Cu2GeHgS2Te2 [Fmm2]; PET-OMat-S (machine-learned potential); average volume per atom: 25 Å³/atom
Cd5S2Se4Zn [P31m]; DFT-PBEsol; average volume per atom: 26 Å³/atom
AsMgP [Pna21]; DFT-HSE06; average volume per atom: 25 Å³/atom
Ta4W [I4/m]; EAM (force field); average volume per atom: 18 Å³/atom
GaLaPd2 [P63/mmc]; PET-MAD-S 1.6 (machine-learned potential); average volume per atom: 20 Å³/atom
Ag2Al8Cu2Ni3Pt [Fmm2]; EAM (force field); average volume per atom: 15 Å³/atom
Al4CdIn2La [P4/mmm]; DFT-r2SCAN; average volume per atom: 23 Å³/atom
PbMn2I6 [C2/m]; HSE06+D3; average volume per atom: 38 Å³/atom
Cd3Se4Zn [Amm2]; DFT-PBEsol; average volume per atom: 28 Å³/atom
Al3AsInP3 [Pmm2]; PET-OMat-S (machine-learned potential); average volume per atom: 23 Å³/atom
V5S4 [I4/m]; r2SCAN+D3(BJ)-ATM; average volume per atom: 14 Å³/atom; vs lab value: volume 14.47 Å³/atom (diffraction)
AlFe5Ti4 [P4/mmm]; SevenNet-l3i5 (machine-learned potential); average volume per atom: 13 Å³/atom
L10 FeNi [P4/mmm]; MEAM (force field); average volume per atom: 12 Å³/atom; vs lab value: volume 11.49 Å³/atom (diffraction)
Ge2Sn [Cmcm]; DFT-r2SCAN; average volume per atom: 27 Å³/atom
MgSi2SrZn2 [C2/m]; DFT-r2SCAN; average volume per atom: 20 Å³/atom
NiPt3Si4Ge4 [P4/mmm]; MACE-MPA-0 (machine-learned potential); average volume per atom: 17 Å³/atom
Ba2TiSnO6 [P4/mmm]; DFT-r2SCAN; average volume per atom: 13 Å³/atom
Cd3SSeTe4Zn3 [Cm]; DFT-PBEsol; average volume per atom: 28 Å³/atom
Ir5Co4 [I4/mmm]; PET-OMat-S (machine-learned potential) (remark: not the ground state); average volume per atom: 13 Å³/atom
Ag3CdSc8 [C2/m]; DFT-r2SCAN; average volume per atom: 22 Å³/atom
AlSbTeZn [Cm]; PET-OMat-S+D3(BJ) (machine-learned potential); average volume per atom: 29 Å³/atom
GaSe [Fm-3m]; DFT-r2SCAN; average volume per atom: 20 Å³/atom; vs lab value: GaSe (P63/mmc): volume 24.13 Å³/atom (diffraction)
CaSb2Zn2 [P-3m1]; DFT-r2SCAN; average volume per atom: 26 Å³/atom; vs lab value: volume 25.50 Å³/atom (diffraction)
IrCo2Pt [R-3m]; SevenNet-0 (machine-learned potential); average volume per atom: 13 Å³/atom